{"formula": "In3GaN3As", "sg": "P3m1, No. 156", "xc": "GFN1-xTB (tight binding)", "volume [Å³/atom]": 17.9}
{"formula": "manganese iron vanadium oxide Mn2Fe2V2O9", "sg": "P-3c1, No. 165", "xc": "PBE+U", "volume [Å³/atom]": 10.9}
{"formula": "potassium tungsten oxide K3W4O12", "sg": "Im-3m, No. 229", "case": "at 8 GPa", "xc": "r2SCAN meta-GGA", "volume [Å³/atom]": 12.0}
{"formula": "GaBP2", "sg": "P3m1, No. 156", "case": "+2% uniaxial strain along [0001]", "xc": "DFT (PBE)", "volume [Å³/atom]": 16.3}
{"formula": "manganese iron germanide MnFeGe", "sg": "P6_3/mmc, No. 194", "xc": "MACE-MPA-0 (machine-learned potential)", "volume [Å³/atom]": 12.5}
{"formula": "Si2P2O", "sg": "Cmc2_1, No. 36", "xc": "DFT (PBE)", "volume [Å³/atom]": 19.0}
{"formula": "tungsten rhenium boride WRe3B8", "sg": "Imm2, No. 44", "case": "+2.4% biaxial strain in the (001) plane", "xc": "PET-OMAD-S (machine-learned potential)", "volume [Å³/atom]": 9.4}
{"formula": "SrGaGeH", "sg": "P3m1", "xc": "r2SCAN meta-GGA", "volume [Å³/atom]": 19.3}
{"formula": "calcium ruthenium oxide CaRuO3", "sg": "I4/mcm, No. 140", "xc": "DFT (PBE)", "volume [Å³/atom]": 11.7, "expt.": "CaRuO3 (Pnma): volume = 11.29 Å³/atom (diffraction)"}
{"formula": "BaPbTi2O6", "sg": "Pmm2", "xc": "DFT (PBE)", "volume [Å³/atom]": 13.9}
{"formula": "Ca-Co-Ag compound Ca2CoAg", "sg": "P4/mmm, No. 123", "case": "+2% biaxial strain in the (001) plane", "xc": "revPBE", "volume [Å³/atom]": 24.1}
{"formula": "TaSbSe5", "sg": "Cmcm, No. 63", "xc": "SevenNet-l3i5 (machine-learned potential)", "volume [Å³/atom]": 44.2}
{"formula": "HfSn2SiO8", "sg": "Cmmm", "case": "-1.5% biaxial strain in the (001) plane", "xc": "revTPSS", "volume [Å³/atom]": 11.0}
{"formula": "PbSi2", "sg": "P3m1", "xc": "r2SCAN meta-GGA", "volume [Å³/atom]": 26.1}
{"formula": "Mn-Hg-Sn compound Mn2HgSn", "sg": "Pmmm, No. 47", "case": "+3% biaxial strain in the (100) plane", "xc": "MACE-MPA-0 (machine-learned potential)", "volume [Å³/atom]": 18.8}
{"formula": "Sr2ZnWO6", "sg": "P21/c", "case": "-1% biaxial strain in the (001) plane", "xc": "MACE-MPA-0 (machine-learned potential)", "volume [Å³/atom]": 13.0, "expt.": "unstrained Sr2ZnWO6 (P21/c): volume = 12.52 Å³/atom (diffraction)"}
{"formula": "4H-ZnS", "xc": "DFT-LDA", "volume [Å³/atom]": 18.7, "expt.": "volume = 19.81 Å³/atom (4-layer polytype, diffraction)"}
{"formula": "NiAs-type MnSe", "sg": "P6_3/mmc, No. 194", "case": "-1% biaxial strain in the (0001) plane", "xc": "DFT (PBEsol)", "volume [Å³/atom]": 17.4, "expt.": "unstrained MnSe (P63mc): volume = 24.70 Å³/atom (diffraction)"}
{"formula": "CuPt-ordered GaAlAs2", "case": "-3% uniaxial strain along [0001]", "xc": "CHGNet 0.3.0 (machine-learned potential)", "volume [Å³/atom]": 23.5}
{"formula": "Sr2TiBiO6", "sg": "P4/mmm", "xc": "DFT (PBE)", "volume [Å³/atom]": 14.5}
{"formula": "titanium niobium aluminum carbide TiNbAlC", "sg": "P-6m2, No. 187", "case": "-0.8% biaxial strain in the (0001) plane", "xc": "rev-vdW-DF2", "volume [Å³/atom]": 14.0}
{"formula": "Cd2SnGeO6", "sg": "R3", "xc": "DFT (PBE)", "volume [Å³/atom]": 12.7}
{"formula": "PbSi3CGe3", "sg": "Pmm2, No. 25", "xc": "PET-OMAD-S (machine-learned potential)", "volume [Å³/atom]": 20.2}
{"formula": "AlBNAs", "sg": "P-6m2", "xc": "DFT-LDA", "volume [Å³/atom]": 16.4}